{"compound": "NbRu2Al", "space_group": "Fm-3m", "system": "(110) surface, 6.4 Å film", "method": "r2SCAN", "work function [eV]": 4.5}
{"compound": "tetragonal Pb4AuRh(100) slab", "space_group": "I422", "system": "10.4 Å thick layer", "method": "PBEsol", "work function [eV]": 3.9}
{"compound": "NaZnSb", "system": "(100) film, about 11 Å thick, with In for the outermost Na", "method": "r2SCAN", "work function [eV]": 4.4}
{"compound": "BaLu2Zr", "space_group": "P-6m2", "system": "(11-20) surface, 6.9 Å film", "method": "PBE", "work function [eV]": 1.5}
{"compound": "cubic ZnMn(110) slab", "space_group": "Pm-3m", "system": "4.2 Å thick layer", "method": "PBEsol", "work function [eV]": 4.5}
{"compound": "monoclinic Sn4CuAu3(100) slab", "space_group": "C2/m", "system": "5.4 Å thick layer", "method": "PBEsol", "work function [eV]": 4.6}
{"compound": "NiAs-type TiAs(11-20) slab", "system": "5.4 Å thick layer", "method": "PBEsol", "work function [eV]": 4.2}
{"compound": "orthorhombic CoRuV2Ge2(100) slab", "space_group": "Pmn21", "system": "3.8 Å thick layer", "method": "LDA", "work function [eV]": 4.7}
{"compound": "rhombohedral ZrHfCN(11-20) slab", "space_group": "R3m", "system": "4.9 Å thick layer", "method": "PBE", "work function [eV]": 3.3}
{"compound": "orthorhombic Al3In(110) slab", "space_group": "Pmmm", "system": "9.6 Å thick layer", "method": "LDA", "work function [eV]": 4.1}
{"compound": "tetragonal Ni2PdFe(100) slab", "space_group": "I4/mmm", "system": "7.3 Å thick layer", "method": "PBEsol", "work function [eV]": 4.8}
{"compound": "cubic Rb3Cs(110) slab", "space_group": "Fm-3m", "system": "12.0 Å thick layer", "method": "r2SCAN", "work function [eV]": 2.2}
{"compound": "L10-ordered GaMn(110) slab", "system": "15.3 Å thick layer", "method": "PBE", "work function [eV]": 4.5}
{"compound": "Al2Ru", "system": "slab model of the (10-10) surface, thickness ≈ 15 Å, indexed as {211} in the underlying cubic cell, Si substituted for the outermost Al", "method": "PBEsol", "work function [eV]": 4.7}
{"compound": "tetragonal Co2B(101) slab", "space_group": "I4/mcm", "system": "6.5 Å thick layer", "method": "PBE", "work function [eV]": 4.7}
{"compound": "Fe4SeS3", "system": "2D form", "method": "PBE", "remark": "doubtful", "work function [eV]": 4.5}
{"compound": "cubic PdSe2(110) slab", "space_group": "Pa-3", "system": "6.7 Å thick layer", "method": "optB88-vdW", "work function [eV]": 5.2, "measured": "PdSe2 (puckered pentagonal layered, Pbca): work function = 4.88 eV (film, 20 layers, Kelvin probe force microscopy)"}
{"compound": "TiP-type HfP", "space_group": "P63/mmc", "system": "(11-20) surface, 5.4 Å film", "method": "r2SCAN", "work function [eV]": 4.1}
{"compound": "CrB-type CaSi", "space_group": "Cmcm", "system": "(001) surface, 7.7 Å film", "method": "r2SCAN", "work function [eV]": 3.5}
{"compound": "B20 MnSi(001) slab", "system": "6.7 Å thick layer", "method": "PBEsol", "work function [eV]": 4.4}
{"compound": "rhombohedral NbTiC2(10-10) slab", "space_group": "R-3m", "system": "4.5 Å thick layer", "method": "PBE", "work function [eV]": 4.1}
{"compound": "orthorhombic MoWTe4", "space_group": "Pmn21", "system": "2D form, number of layers: 1", "method": "r²SCAN+D3(BJ)", "work function [eV]": 4.6}
{"compound": "cubic Pd(111) slab", "space_group": "Fm-3m", "system": "15.9 Å thick layer", "method": "PBE", "work function [eV]": 5.2, "measured": "work function = 5.55 eV ((111) face)"}
{"compound": "trigonal C2Si(11-20) slab", "space_group": "P3m1", "system": "4.4 Å thick layer", "method": "PBEsol", "work function [eV]": 4.9}